First-principles data

[r²SCAN+rVV10] Pb₃GeSe₄ (R3̄m): energy relative to the Pm order = -6.565 meV/atom
[DFT (PBEsol)] keatite (silica), ε = +1.5% along [001], all other strain components zero: mean distance to the nearest neighbour = 1.618 Å, shortest distance from O to its first shell of neighbours = 1.614 Å, longest distance from O to its first shell of neighbours = 1.626 Å
[HSE06+BSE] KAt (potassium astatide) (Fm3̄m): refractive index at 589 nm with excitons = 2.102
[rSCAN] A15 V₃Ge (Pm3̄n), +1.5% [110] uniaxial strain: volume = 13 Å³ per atom; vs experiment: unstrained V3Ge (Pm-3n): volume = 13.61 Å³/atom (diffraction)
[HSEsol] C2Cl2FNS (P212121), +2.4% biaxial strain in the (001) plane: electron effective mass = 2.95 electron masses
[PET-OMAD-S (machine-learned potential)] SbNbO₄ (Cmc2₁): volume = 14 Å³ per atom; vs experiment: SbNbO4 (Pna21): volume = 13.47 Å³/atom (diffraction)
[MACE-MPA-0 (machine-learned potential)] α-ThSi2-type lanthanum disilicide (I4₁/amd): volume = 21 Å³ per atom
[DFT (PBEsol)] Ag₃CuSn₂ (Amm2): volume = 18 Å³ per atom
[DFT-LDA] NaScS₂ (P6₃/mmc): shear modulus (Hill average) = 35.28 GPa, Young's modulus (Hill average) = 88.81 GPa, elastic constant C11 = 128.5 GPa, elastic constant C12 = 36.92 GPa, elastic constant C13 = 30.63 GPa
[DFT (PBEsol)] Ba2IrScO6 (Fm-3m): calculated band gap = 0.0 eV
[MACE-MPA-0 (machine-learned potential)] MnCo₂In₃ (P4/mmm): elastic constant C44 = 70.25 GPa, Poisson's ratio (Hill average) = 0.327, longitudinal speed of sound in a polycrystal = 4.226 km/s, transverse speed of sound in a polycrystal = 2.142 km/s, elastic Debye temperature = 283.0 K
[PET-OMAD-S (machine-learned potential)] CsCl-type RuGa, +0.75% (001) biaxial strain: volume = 13 Å³ per atom; vs experiment: unstrained RuGa (Pm-3m): volume = 13.64 Å³/atom (diffraction)